* Sm2Ge2O7 (Fd-3m): HSE06 (remark: 4f levels left out) computed smallest valence-to-conduction band separation at the same k-point 4.84 eV
* SrB₂O₂S₂ (Pbcn): HSE06 computed smallest valence-to-conduction band separation at the same k-point 5.06 eV
* bixbyite indium sesquioxide: HSE06 computed smallest valence-to-conduction band separation at the same k-point 2.60 eV, computed band gap including spin-orbit coupling 2.59 eV; vs experimental value: optical gap 3.7 eV (roughly, the onset of strong absorption, above a weak onset, at an unstated temperature), band gap 2.8 eV (cubic)
* CaSn₃O₇ (P1̄): HSEsol computed smallest valence-to-conduction band separation at the same k-point 3.07 eV, computed band gap including spin-orbit coupling 2.98 eV, density ρ 6.55 g/cc, energy above the lowest-energy combination of other phases 101 meV/atom
* Sr5Zr3F22 (P21212): HSE06 computed smallest valence-to-conduction band separation at the same k-point 7.83 eV
* InGa₂AlAs₄ (I4̄2m): HSE06 computed smallest valence-to-conduction band separation at the same k-point 1.41 eV
* Sr₅Bi₂Te₂ (R3̄m): HSE06 computed smallest valence-to-conduction band separation at the same k-point 2.09 eV, computed band gap including spin-orbit coupling 1.47 eV
* MgWN2 (P63/mmc): HSE06 computed smallest valence-to-conduction band separation at the same k-point 2.40 eV, computed band gap including spin-orbit coupling 1.58 eV
* magnesium metavanadate (C2/m): PBE0 computed smallest valence-to-conduction band separation at the same k-point 5.25 eV, density ρ 3.10 g/cc, energy above the lowest-energy combination of other phases 22 meV/atom
* zinc-blende aluminium phosphide (F4̄3m): HSE06 computed smallest valence-to-conduction band separation at the same k-point 4.20 eV; vs experimental value: smallest direct gap 3.63 eV (zincblende, 4 K, optical)
* Ruddlesden-Popper dibarium stannate (I4/mmm): HSE06 computed smallest valence-to-conduction band separation at the same k-point 4.82 eV
* Rb₄LiSc₂CuP₄ (I222): HSE06 computed smallest valence-to-conduction band separation at the same k-point 1.65 eV, computed band gap including spin-orbit coupling 1.58 eV
* AgCu₃I₄ (Pnma): HSE06+D3 computed smallest valence-to-conduction band separation at the same k-point 2.49 eV, computed band gap including spin-orbit coupling 2.27 eV, density ρ 6.04 g/cc, energy above the lowest-energy combination of other phases 22 meV/atom
* silver metaborate (Cc): HSE06 computed smallest valence-to-conduction band separation at the same k-point 2.83 eV, computed band gap including spin-orbit coupling 2.76 eV
* silicon ditelluride (P2₁/c): HSE06 computed smallest valence-to-conduction band separation at the same k-point 1.75 eV
* Ca₄N₂Se (Fd3̄m): HSE06 computed smallest valence-to-conduction band separation at the same k-point 2.53 eV, computed band gap including spin-orbit coupling 2.52 eV
* TaNClF (C2/m): HSE06 computed smallest valence-to-conduction band separation at the same k-point 3.70 eV, computed band gap including spin-orbit coupling 3.48 eV
* Li₂Ba₃B₁₂Se₃ (P4̄m2): HSE06 computed smallest valence-to-conduction band separation at the same k-point 0.81 eV
* Cs₂Rb₃Sr₂Ta₂O₈F₃ (C2): HSE06 computed smallest valence-to-conduction band separation at the same k-point 5.08 eV
* scandium orthoaluminate (P6₃/mmc): HSE06 computed smallest valence-to-conduction band separation at the same k-point 6.31 eV, density ρ 3.86 g/cc, energy above the lowest-energy combination of other phases 23 meV/atom; vs experimental value: ScAlO3 (perovskite, Pnma): density 4.28 g/cm³
* RhV₃S₄ (C2/m): HSE06 computed smallest valence-to-conduction band separation at the same k-point 0.28 eV
* CdZnGeSiN4 (I-4): HSE06 computed smallest valence-to-conduction band separation at the same k-point 3.42 eV
* Cd₂In₈SnSe₃S₁₃ (R3m): HSE06 computed smallest valence-to-conduction band separation at the same k-point 1.08 eV
* Rb₃NbTeS₃ (F4̄3m): HSE06 computed smallest valence-to-conduction band separation at the same k-point 2.43 eV
* LiZn₈GaSe₉S (Pm), no spin: r2SCAN+rVV10 computed smallest valence-to-conduction band separation at the same k-point 1.58 eV
* Hg₃Sb₂O₂F₁₂ (R3̄m): HSE06 computed smallest valence-to-conduction band separation at the same k-point 2.55 eV, computed band gap including spin-orbit coupling 2.53 eV
* B₄AsP₃ (P4̄3m): HSE06 computed smallest valence-to-conduction band separation at the same k-point 1.91 eV
* beta-calcium tetraborate: HSE06 computed smallest valence-to-conduction band separation at the same k-point 8.90 eV, density ρ 3.35 g/cc, energy above the lowest-energy combination of other phases 18 meV/atom
* Li2Si4O9 (Ccc2): HSE06 computed smallest valence-to-conduction band separation at the same k-point 7.40 eV
* Li9In2N5 (P-1): HSE06 computed smallest valence-to-conduction band separation at the same k-point 2.29 eV
* elpasolite Rb₂NaGaF₆: r²SCAN computed smallest valence-to-conduction band separation at the same k-point 7.27 eV
* Ac₂FeAlO₆ (Fm3̄m): HSE06 computed smallest valence-to-conduction band separation at the same k-point 3.58 eV, density ρ 8.80 g/cc, energy above the lowest-energy combination of other phases 15 meV/atom